Calculated properties

Formula; Space group; Case; Functional; Remark; Result; experiment
rutile TiO₂; -; (100) face, 6.9-Å-thick slab; DFT-r2SCAN; -; electron affinity 5.69 eV; TiO2 (rutile, P42/mnm): electron affinity = 3.9 eV (approximate)
Ga₃AlN₃P; Cm; (010) face, 5.0-Å-thick slab; DFT (LDA); -; calculated smallest direct gap 1.303 eV; -
WSSe; P-3m1; two-dimensional crystal, 4 monolayers; r2SCAN+D3(BJ); -; ionization energy 4.68 eV; -
TiPt₃SSe₇; P3m1; neutral Se vacancy (site 5 of 7), 36-atom simulation cell, with respect to the elemental phases; MACE-MPA-0 (machine-learned potential); doubtful: it includes the strain energy of another functional's geometry; formation energy 1.44 eV; -
CaHgP; P-62m; -; PBE+D3(BJ); -; calculated band gap 0.00 eV; -
D023 ZrAl₃; -; neutral interstitial C atom, supercell of 40 atoms; DFT (LDA); -; density of states within about 0.4 eV of the Fermi level 0.286 states/eV per atom; -
HfZrSi₂O₈; C222; -; DFT-r2SCAN; -; volume 11.3 Å³ per atom; -
MgPd; -; film with its surfaces parallel to the (110) planes, thickness: approx. 9 Å; DFT (LDA); -; calculated band gap 0.00 eV; -
Hf9W4S; P63/mmc; neutral S interstitial, 28-atom cell; DFT-PBEsol; -; density of states within about 0.4 eV of the Fermi level 0.791 states/eV per atom; -
ThNi; -; film with its surfaces parallel to the (100) planes, thickness: approx. 14 Å; DFT-PBEsol; -; "lattice constant a 4.166 Å; lattice constant b 5.686 Å; mean distance to the nearest neighbour 2.699 Å; height between the outermost atoms 12.63 Å"; -
SnPt2Se6; C2/m; sheet, 2 layers; PBE+D3(BJ); -; "mean distance to the nearest neighbour 2.538 Å; height between the outermost atoms 8.669 Å; mean spacing of the layers 5.633 Å"; -
SrCa₃Cd₄Br₁₆; -; two-dimensional crystal; DFT-PBE; -; "mean distance to the nearest neighbour 2.850 Å; height between the outermost atoms 3.230 Å; lattice constant a 14.52 Å; lattice constant b 16.82 Å; mean distance from Ca to its 6 nearest neighbours 2.921 Å; mean distance from Sr to its 6 nearest neighbours 3.048 Å"; -
Sb₂S₃; Pnma; -; PBE+D3(BJ); -; volume 23.4 Å³ per atom; volume = 24.36 Å³/atom (diffraction)
Co₂CuAg; Pmm2; -; WC; -; magnetic moment 0.81 μB per atom; -
HfZrCN; Pmn2₁; (100) face, 9.7-Å-thick slab; DFT-PBE; -; "mean distance to the nearest neighbour 2.187 Å; distance between the film's outermost nuclei 8.011 Å; shortest distance between two atoms 2.059 Å"; -
HfZrO₄; Pc; -; DFT-PBEsol; -; "lattice constant a 5.053 Å; lattice constant b 5.032 Å; lattice constant c 5.238 Å; density 8.321 g/cm³; mean distance to the nearest neighbour 2.064 Å; β of the conventional cell 90.20 °"; -